{"formula": "chalcopyrite copper indium sulfide", "sg": "I-42d", "xc": "N12-SX", "computed band gap [eV]": 1.37, "observed": "band gap = 1.5 eV (optical absorption and thermoreflectance)"}
{"formula": "Ti3VC3N", "sg": "Amm2", "xc": "AM05", "computed band gap [eV]": 0.00}